First-principles data

Formula, Symmetry, Case, Functional, Remark, Result, measured
Fe2CuAl3, -, "(110) film, about 8 Å thick, with Mn for the outermost Cu", DFT (PBEsol), -, magnetic moment per atom 0.67 μB/atom, -
LaY5Bi6, C2/m, "(010) surface, 6.7 Å film", optB88-vdW, -, density of states N(E) averaged over approximately E_F ± 0.2 eV 0.617 states/eV per atom, -
NbNi5, F-43m, "Au substituting for Ni (16-fold site), 5% Au", EV93, -, density of states N(E) averaged over approximately E_F ± 0.4 eV 0.882 states/eV per atom, -
GaRbCs₂F₆, Fm3̄m, "Cl-on-F substitution (Cl_{F}), 1 in 18", DFT (r2SCAN), -, ΔE_sub 2.30 eV, -
(101)-oriented Ga₅AgMg₄ surface, P4/mmm, 8.9 Å film, hybrid DFT (HSE06), doubtful: it includes the strain energy of another functional's geometry, surface formation energy 0.75 J/m², -
RhSbS₃, P2₁/m, "freestanding sheet, 3 layers", r2SCAN+D3(BJ), -, calculated direct band gap 0.687 eV, -
InGaN2, Pmc21, "(010) surface, 11.6 Å film", DFT (PBEsol), -, ionization energy 4.90 eV, -
wurtz-stannite MnCu₂SiSe₄, -, "Pd-on-Cu substitution (Pd_{Cu}), 1 in 8", DFT (r2SCAN), -, total spin magnetic moment of the cell 19 μB; highest spin moment of any atom 4.410 μB, -
(101̄0)-oriented Co₃IrNb₂ surface, P6₃/mmc, 8.2 Å film, DFT (PBEsol), -, calculated band gap 0.00 eV, -
Pd2AuBi, Fm-3m, "(110) surface, 7.0 Å film", SCAN+rVV10, -, density of states N(E) averaged over approximately E_F ± 0.2 eV 0.417 states/eV per atom, -
B2 RuTi, -, "In-on-Ti substitution (In_{Ti}), 1 in 16", DFT (r2SCAN), -, ΔE_sub 1.30 eV, -
(110)-oriented VK₂Br₆ surface, C2/m, 11.7 Å film, r2SCAN+D3(BJ)-ATM, -, ionization energy 6.29 eV, -
MoWTaSe₆, Cm, "neutral Mo antisite on the Se site (Mo_{Se}) (site 3 of 6), 27-atom cell", hybrid DFT (HSE06), -, density of states N(E) averaged over approximately E_F ± 0.4 eV 0.236 states/eV per atom, -
Pd2PtNi5, Cmmm, -, EAM (force field), -, bulk modulus 180 GPa, -
ScTi3In3, P63/m, "(0001) surface, 7.0 Å film", hybrid DFT (HSE06), -, WF 4.28 eV, -
SiP (silicon phosphide), R3m, "freestanding sheet, 4 layers", HSE06+D3, -, calculated band gap 1.30 eV, bulk SiP (Cmc21): band gap = 1.71 eV
AgGeSiP₃, P1, -, PET-OMAD-S (machine-learned potential), -, modulus of rigidity (Hill average) 36.90 GPa; VRH Young's modulus 96.76 GPa; VRH Poisson's ratio 0.311; longitudinal sound velocity v_l (polycrystalline) 5.655 km s⁻¹; transverse wave speed c_T in a polycrystalline solid 2.961 km s⁻¹; Θ_D (elastic) 364.3 K, -
AgNiCaGe, P4/nmm, -, DFT (r2SCAN), -, E_form -0.36 eV per atom, -
monoclinic CoSb2, P21/c, -, hybrid DFT (HSE06), -, calculated band gap 0.00 eV, band gap = 0.17 eV (thermal gap)
(100)-oriented PtTi₂ScN surface, I4/mcm, 11.4 Å film, GAM, -, density of states N(E) averaged over approximately E_F ± 0.2 eV 0.744 states/eV per atom, -
Ca2Ag3In2, C2/m, "(001) surface, 13.1 Å film", DFT (r2SCAN), -, calculated band gap 0.00 eV, -
TaTi₂B₆, P3̄1m, "neutral Ti vacancy (V_{Ti}), 54-atom cell, from the pure elements", rMS-RPBEl, doubtful: it includes the strain energy of another functional's geometry, formation energy E_f 3.45 eV, -
TiSe₂ (titanium diselenide), P6₃/mmc, -, HSE06+D3(BJ), doubtful: it includes the strain energy of another functional's geometry, E_form -1.21 eV per atom, -
W3Ge, Pm-3n, "neutral Ge vacancy, 32-atom cell, W-rich", hybrid DFT (HSE06), doubtful: it includes the strain energy of another functional's geometry, formation energy E_f 2.80 eV, -
GaIn₂P₂As, P3̄m1, "neutral P vacancy (V_{P}), 24-atom cell, from the pure elements", optB88-vdW, doubtful: it includes the strain energy of another functional's geometry, formation energy E_f 0.08 eV, -
(112̄0)-oriented Sc₄MgC₂S surface, P6̄m2, 8.4 Å film, DFT (PBEsol), -, surface formation energy 1.58 J/m², -
rock-salt KBr, Fm-3m, "(001) surface, 13.1 Å film", DFT (LDA), -, calculated direct band gap 4.079 eV, bulk KBr (Fm-3m): band gap = 7.5 eV
SrAlNbO5, C2/c, -, DFT (r2SCAN), -, atomic volume 13.3 Å³/atom, -
Ti6Ni2N, C2/m, "(100) surface, 15.1 Å film", DFT (LDA), doubtful: it includes the strain energy of another functional's geometry, surface formation energy 2.77 J/m², -
CuIr₂Sc₃, P4/mmm, -, optB88-vdW, -, density of states N(E) averaged over approximately E_F ± 0.4 eV 0.525 states/eV per atom, -
(101)-oriented Pd₃CoFe₂ surface, P4/mmm, 10.3 Å film, vdW-DF-cx, -, density of states N(E) averaged over approximately E_F ± 0.2 eV 1.158 states/eV per atom; degree of spin polarisation around E_F -78.72 %; highest spin moment of any atom 3.154 μB, -
CaF2, Pnma, "Ti substituting for Ca, 1 in 8", DFT (PBEsol), -, total spin magnetic moment of the cell 2 μB; highest spin moment of any atom 1.641 μB, -